Simulation summary

Within HSE, LuScV2O8 (I-4) is found to have a calculated smallest direct gap of 4.206 eV, a shear modulus (Hill average) of 62.08 GPa, a Young's modulus (Hill average) of 165.6 GPa, an elastic constant C11 of 291.1 GPa, an elastic constant C12 of 136.4 GPa and an elastic constant C13 of 108.6 GPa.
Within HSE, In3GaAs4 (R3m) is found to have a calculated smallest direct gap of 0.297 eV. As measured, In0.75Ga0.25As (alloy, F-43m) has a band gap of 0.57 eV (12 K, band-to-band photoluminescence peak).
Within PBEsol+D3(BJ), Al7P5Sb2 (R3m) (remark: doubtful: the gap is so narrow that the bands may be crossed or inverted) is found to have a calculated smallest direct gap of 0.670 eV.
Rb2HfBr4I2 (C2/m) (+1.2% [010] uniaxial strain) was studied in HSE, where its calculated smallest direct gap equals 3.828 eV.
In4GaPAs4 (R3m) (+3% isotropic strain within the (0001) plane) was studied in HISS, where its calculated smallest direct gap equals 0.644 eV, its energy relative to the unstrained cell equals 20.93 meV/atom and its mean in-plane stress, positive in tension equals 4.066 GPa.
ScAlN2 (P4/mmm) (at 6 GPa) was studied in HSE, where its calculated smallest direct gap equals 1.756 eV.
Within HSE, GaAl2N3 (Imm2) (+1.5% [001] uniaxial strain) is found to have a calculated smallest direct gap of 4.531 eV. When GaAl2N3 (alloy, P63mc) is measured, the band gap is 4.87 eV (film, optical transmittance and reflectance).
AlSBr (C2/m) was studied in BEEF-vdW, where its calculated smallest direct gap equals 3.312 eV.
Within HSE, ZrV2O4 (Imma) is found to have a calculated smallest direct gap of 2.960 eV and a largest spin moment on one atom of 2.241 μB.
Within GGA-PBEsol, Li2Ga2Se3Te (C2) (-2% biaxial strain in the (010) plane) is found to have a calculated smallest direct gap of 1.964 eV.
Within HSE, AgInSe2O8 (C2/m) is found to have a calculated smallest direct gap of 3.216 eV.
Ca2Au2SeTeF2 (P4mm) (same cell size and shape as Ca2Ag2SeTeF2) was studied in vdW-DF3-opt2, where its calculated smallest direct gap equals 0.358 eV.
Within DD-r²SCANH, PbMg2S2Se (Cmc21) is found to have a calculated smallest direct gap of 3.368 eV.
KSrSb (F-43m) was studied in GGA-PBEsol, where its calculated smallest direct gap equals 1.510 eV.
Li2LaGaO4 (I-42m) was studied in HSE, where its calculated smallest direct gap equals 6.090 eV and its hole mass (harmonic mean over directions) equals 1.688 m_e.
Within HSE, Sr2AlNbO6 (strontium aluminum niobate) (I4/m) (+2.4% [110] uniaxial strain) is found to have a calculated smallest direct gap of 4.461 eV.
wurtzite indium arsenide ((0001) in-plane biaxial strain of -4.5%, no out-of-plane cell relaxation) was studied in r²SCAN+D4, where its calculated smallest direct gap equals 0.438 eV. In experiments on InAs (wurtzite, P63mc), the band gap is 0.48 eV (nanostructure, 10 K, polarized photocurrent spectroscopy).
Within TASK, Al3PAs2 (Imm2) (at 8 GPa) is found to have a calculated smallest direct gap of 2.342 eV.
Within GGA-PBEsol, Na2TlPSe4 (I-42m) (at 6 GPa) is found to have a calculated smallest direct gap of 1.706 eV.
SrIn2I4 (C2/m) (-1.6% isotropic strain within the (010) plane) was studied in HSE, where its calculated smallest direct gap equals 2.953 eV.
Within r²SCAN+D3(BJ)+SOC, Ba3Ti2O7 (Fmm2) (-0.75% [010] uniaxial strain) is found to have a calculated smallest direct gap of 2.827 eV.
β-NaFeO2-type zinc germanium nitride (+2% [100] uniaxial strain) was studied in PBEsol+U, where its calculated smallest direct gap equals 1.951 eV. When ZnGeN2 (Pna21) is measured, the band gap is 3.4 eV (vapor-liquid-solid grown, photoluminescence).
AlBP2 (P3m1) (+2% [11-20] uniaxial strain) was studied in GGA-PBEsol, where its calculated smallest direct gap equals 1.038 eV.
Within r²SCAN, ZnAl2GeN4 (I-42m) is found to have a calculated smallest direct gap of 3.378 eV.
NiAs-type BaO (P63/mmc) (+2% biaxial strain in the (10-10) plane) was studied in HSE, where its calculated smallest direct gap equals 3.807 eV. In experiments on unstrained BaO (NaCl type, Fm-3m), the smallest direct gap is 3.98 eV (single crystal, 2 K, direct gap at X point).
Within WC, BaFBr (P4/nmm) (same cell size and shape as SrFBr) is found to have a calculated smallest direct gap of 4.252 eV. Experimentally, unstrained BaFBr (P4/nmm) has a band gap of 8.3 eV (excitation spectrum threshold).
Within sX-LDA, SrCuN (P42/mmc) (on the lattice of CaCuN) is found to have a calculated smallest direct gap of 0.490 eV.
MgBeHg2S4 (I-42m) was studied in HISS, where its calculated smallest direct gap equals 2.593 eV, its hole mass (harmonic mean over directions) equals 0.423 m_e, its shear modulus (Hill average) equals 27.29 GPa, its Young's modulus (Hill average) equals 72.73 GPa, its elastic constant C11 equals 99.08 GPa and its elastic constant C12 equals 60.46 GPa.
Within GLLB-SC, B4N3P (Cm) (-1.5% isotropic strain within the (001) plane) is found to have a calculated smallest direct gap of 1.349 eV.
Within HSE, HgMgSe2 (Pmc21) (+1.2% biaxial strain in the (001) plane) is found to have a calculated smallest direct gap of 1.560 eV, an energy relative to the unstrained cell of 2.091 meV/atom and a mean in-plane stress, positive in tension of 0.992 GPa.
CsKLi2ZrTe4 (P2) was studied in r²SCAN, where its calculated smallest direct gap equals 2.029 eV.
Within GGA-PBEsol, CaTlSbBr2Cl4 (C2) is found to have a calculated smallest direct gap of 3.044 eV.